Calculated properties

MgZnO2 (space group R-3m)
functional: PBE0@PBE
calculated smallest direct gap: 5.567 eV
experiment: MgZnO2 (alloy, P63mc): band gap = 4.5 eV (film)

alpha-SnO (space group P4/nmm)
functional: PBE+D3(BJ)
volume: 17.5 Å³/atom
experiment: volume = 17.48 Å³/atom (diffraction)

ordered PbSe₀.₇₅S₀.₂₅ (space group Pm-3m)
functional: DFT (PBE)
highest zone-centre vibration of the computed cell: 86.71 cm⁻¹

In3Ga2As3Sb2 (space group Cm), neutral In vacancy (next to 1 As and 3 Sb), 30-atom cell
functional: PBEsol+D3
remark: doubtful
net spin moment of the cell: 0.946 μB

C1 O2 (space group Ima2), P substitutional on O (P_O) (site 2 of 3), 6.25% P
functional: HSE06@PBE
remark: doubtful
calculated widest gap near the Fermi level: 2.625 eV

La1 Sr1 (space group P-6m2), (11-20)-oriented surface, 3.9 Å film
functional: DFT (PBEsol)
surface energy: 0.67 J/m2

Au1 In1 (space group P4/mmm), (110)-oriented surface, 15.6 Å film
functional: WC
remark: doubtful: it includes the strain energy of another functional's geometry
surface energy: 0.48 J/m2

1T-SnSSe
functional: HSEsol
calculated band gap: 1.39 eV
experiment: SnSSe (alloy, P-3m1): band gap = 1.59 eV (nanostructure, diffuse reflectance)